Calculated properties

HgZnSe₂ (space group Cm, #8) | r2SCAN and r2SCAN+rVV10 | optical dielectric constant 9.09 | ionic contribution to the dielectric constant 6.82 | n 3.01 | linear birefringence 0.071 | sub-bandgap reflectance 0.252 | electronic polarizability 17.7 Å³ per formula unit
Zn₂Sn₃O₈ (space group P6₃mc, #186) | HSE06 | optical dielectric constant 3.76 | n 1.94 | linear birefringence 0.159 | sub-bandgap reflectance 0.102 | electronic polarizability 18.0 Å³ per formula unit
Ag₂InGaSe₄ (space group I4̄, #82) | r2SCAN and r2SCAN+rVV10 | optical dielectric constant 8.01 | ionic contribution to the dielectric constant 2.84 | n 2.83 | linear birefringence 0.005 | sub-bandgap reflectance 0.228 | electronic polarizability 34.8 Å³ per formula unit
Hg-1212 (Hg1212) | HSE06 | optical dielectric constant 4.37 | n 2.09 | linear birefringence 0.042 | sub-bandgap reflectance 0.124 | electronic polarizability 24.2 Å³ per formula unit
Sm3CuSnS7 (space group P63) | HSE06 | optical dielectric constant 6.63 | n 2.58 | linear birefringence 0.031 | sub-bandgap reflectance 0.194 | electronic polarizability 41.5 Å³ per formula unit
YSbF₈ (space group P2₁/m, #11) | HSE06 | optical dielectric constant 2.17 | n 1.47 | linear birefringence 0.038 | sub-bandgap reflectance 0.037 | electronic polarizability 9.05 Å³ per formula unit
Er2Be2GeO7 (space group P-421m) | r2SCAN | optical dielectric constant 3.52 | ionic contribution to the dielectric constant 8.93 | n 1.88 | linear birefringence 0.040 | sub-bandgap reflectance 0.093 | electronic polarizability 13.9 Å³ per formula unit
potassium hexafluoroiridate(V) (KIrF₆) (space group R3̄, #148) | HSE06 | optical dielectric constant 2.37 | n 1.54 | linear birefringence 0.022 | sub-bandgap reflectance 0.045 | electronic polarizability 8.71 Å³ per formula unit
LiSrTa₂O₆(OH) (space group Ama2, #40) | r2SCAN (remark: has imaginary modes) | optical dielectric constant 4.04 | n 2.01 | linear birefringence 0.147 | sub-bandgap reflectance 0.113 | electronic polarizability 17.3 Å³ per formula unit | ωLO,max 3684 cm^-1
K₄CdP₂ (space group R3̄m, #166) | r2SCAN and r2SCAN+rVV10 | optical dielectric constant 4.46 | ionic contribution to the dielectric constant 3.18 | n 2.11 | linear birefringence 0.387 | sub-bandgap reflectance 0.128 | electronic polarizability 31.6 Å³ per formula unit
MgFeTeO₆ (space group P312, #149) | HSE06 | optical dielectric constant 4.82 | n 2.20 | linear birefringence 0.498 | sub-bandgap reflectance 0.140 | electronic polarizability 13.3 Å³ per formula unit
Ca₂HfO₄ (space group Pbca, #61) | HSE06 | optical dielectric constant 3.52 | n 1.88 | linear birefringence 0.014 | sub-bandgap reflectance 0.093 | electronic polarizability 10.5 Å³ per formula unit
Ba₂HfSe₄ (space group I4/mmm, #139) | r2SCAN and r2SCAN+rVV10 | optical dielectric constant 7.15 | ionic contribution to the dielectric constant 27.7 | n 2.67 | linear birefringence 0.171 | sub-bandgap reflectance 0.207 | electronic polarizability 34.6 Å³ per formula unit
Li₃Sr₂NbN₄ (space group Pnnm, #58) | r2SCAN | optical dielectric constant 5.23 | ionic contribution to the dielectric constant 11.3 | n 2.29 | linear birefringence 0.062 | sub-bandgap reflectance 0.153 | electronic polarizability 19.0 Å³ per formula unit
CaY₂MoO₆ (space group P1, #1) | r2SCAN+U and HSE06 | optical dielectric constant 4.00 | ionic contribution to the dielectric constant 10.2 | n 2.00 | linear birefringence 0.080 | sub-bandgap reflectance 0.111 | electronic polarizability 16.3 Å³ per formula unit
LaCuZnAs₂ (space group P3m1, #156) | HSE06 | optical dielectric constant 15.2 | n 3.90 | linear birefringence 0.197 | sub-bandgap reflectance 0.350 | electronic polarizability 20.8 Å³ per formula unit
Sr2TaMoO6 (space group I4/m) | r2SCAN+U and HSE06 (remark: has imaginary modes) | optical dielectric constant 5.06 | n 2.25 | linear birefringence 0.088 | sub-bandgap reflectance 0.148 | electronic polarizability 18.0 Å³ per formula unit | ωLO,max 748 cm^-1
Bi₂SnO₅ (space group Pnma, #62) | r2SCAN (remark: has imaginary modes) | optical dielectric constant 5.38 | n 2.32 | linear birefringence 0.249 | sub-bandgap reflectance 0.158 | electronic polarizability 17.3 Å³ per formula unit | ωLO,max 762 cm^-1
SrCoF₆ (space group C2/m, #12) | HSE06 | optical dielectric constant 2.75 | n 1.66 | linear birefringence 0.079 | sub-bandgap reflectance 0.061 | electronic polarizability 8.54 Å³ per formula unit
SrCd2P2 (space group P-3m1) | r2SCAN | optical dielectric constant 9.64 | ionic contribution to the dielectric constant 8.76 | n 3.11 | linear birefringence 0.160 | sub-bandgap reflectance 0.263 | electronic polarizability 21.3 Å³ per formula unit
Sr4OF6 (space group P42/nmc) | r2SCAN | optical dielectric constant 2.30 | ionic contribution to the dielectric constant 4.53 | n 1.52 | linear birefringence 0.007 | sub-bandgap reflectance 0.042 | electronic polarizability 13.9 Å³ per formula unit
PbZrS₃ (space group Pnma, #62) | HSE06 | optical dielectric constant 7.43 | n 2.73 | linear birefringence 0.261 | sub-bandgap reflectance 0.215 | electronic polarizability 20.0 Å³ per formula unit
NaFePO4 (space group Pnma) | HSE06 | optical dielectric constant 2.86 | n 1.69 | linear birefringence 0.023 | sub-bandgap reflectance 0.066 | electronic polarizability 7.10 Å³ per formula unit; vs measured: refractive index = 1.695 (maricite, at 589 nm)
spinel zinc gallate | HSE06 | optical dielectric constant 3.65 | n 1.91 | linear birefringence 0.000 | sub-bandgap reflectance 0.098 | electronic polarizability 8.08 Å³ per formula unit; vs measured: electronic permittivity = 3.78 (single crystal, infrared ellipsometry), refractive index = 1.936 (spinel, single crystal, at 800 nm, ellipsometry)
Rb₃PtH₅ (space group P4/mbm, #127) | HSE06 | optical dielectric constant 2.95 | n 1.72 | linear birefringence 0.044 | sub-bandgap reflectance 0.070 | electronic polarizability 16.8 Å³ per formula unit
Nb₂S₉ (space group P1̄, #2) | HSE06 | optical dielectric constant 5.99 | n 2.45 | linear birefringence 0.613 | sub-bandgap reflectance 0.176 | electronic polarizability 36.7 Å³ per formula unit
LaIrSbO₆ (space group P312, #149) | HSE06 | optical dielectric constant 4.40 | n 2.10 | linear birefringence 0.243 | sub-bandgap reflectance 0.125 | electronic polarizability 15.9 Å³ per formula unit
AgHg₂AlTe₄ (space group I4̄2m, #121) | r2SCAN and r2SCAN+rVV10 | optical dielectric constant 10.5 | ionic contribution to the dielectric constant 6.67 | n 3.24 | linear birefringence 0.001 | sub-bandgap reflectance 0.279 | electronic polarizability 47.1 Å³ per formula unit
Ba₃Mo₂O₆N₂ (space group R3̄m, #166) | r2SCAN (remark: has imaginary modes) | optical dielectric constant 3.93 | n 1.98 | linear birefringence 0.132 | sub-bandgap reflectance 0.109 | electronic polarizability 26.2 Å³ per formula unit | ωLO,max 1051 cm^-1
Ba₂ScAlS₅ (space group Cmc2₁, #36) | HSE06 | optical dielectric constant 4.90 | n 2.21 | linear birefringence 0.085 | sub-bandgap reflectance 0.143 | electronic polarizability 30.2 Å³ per formula unit
LuGaO₃ (space group P6₃cm, #185) | HSE06 | optical dielectric constant 3.73 | n 1.93 | linear birefringence 0.008 | sub-bandgap reflectance 0.101 | electronic polarizability 6.71 Å³ per formula unit
RuO(SO₄) (space group C2/c, #15) | HSE06 | optical dielectric constant 9.14 | n 3.02 | linear birefringence 2.596 | sub-bandgap reflectance 0.253 | electronic polarizability 14.0 Å³ per formula unit